DFT results

compound, space group, case, expt., functional, result
4H-SnS2, P63mc, "Se substituting for S (site 1 of 2), 1 in 16", "undoped SnS2 (4-layer polytype, P63mc): band gap 2.22 eV (optical absorption)", HSEsol, calculated widest gap near the Fermi level 1.722 eV; calculated gap between filled and empty levels 1.722 eV
Pb4SnSe5, I4/mmm, "(100) surface, 8.8 Å film", -, DFT-PBEsol, electron affinity 3.76 eV
ZrHfO4, I-4m2, "(100) surface, 6.0 Å film", -, DFT-PBE, mean distance to the nearest neighbour 1.995 Å; distance between the film's outermost nuclei 4.873 Å; shortest distance between two atoms 1.916 Å
TiSnSe4, C2/m, "sheet, 2 layers", -, DFT (LDA), density of states within about 0.2 eV of the Fermi level 0.239 states/eV per atom
epsilon-molybdenum trioxide, -, -, "MoO3 (Pnma): volume 12.68 Å³/atom (293 K, diffraction)", rev-vdW-DF2, volume 12.8 Å³ per atom
Si5C4Ge, Cm, "N substituting for C (site 3 of 4), 1 in 12", -, SCAN, density of states within about 0.4 eV of the Fermi level 0.128 states/eV per atom
TiVC2, "R-3m, No. 166", -, -, PET-OMat-S (machine-learned potential), formation energy -0.69 eV per atom
PbCdTe2, R-3m, "(10-10) surface, 5.2 Å film", -, DFT-PBE, calculated band gap 0.65 eV